Computed values

C14 TiFe2, -0.8% isotropic strain within the (0001) plane
functional: DFT-LDA
electronic density of states near the Fermi level (within about 0.4 eV): 1.284 states/eV per atom
spin polarisation near the Fermi level: -5.05 %
highest spin moment of any atom: 0.593 μB
strain energy: 2.122 meV/atom
average of the two in-plane principal stresses (tension taken as positive): -3.504 GPa
observed: TiFe2 (P63/mmc): ordered moment 1.4 μB (for Fe, the largest, on the 6h site, at 4 K)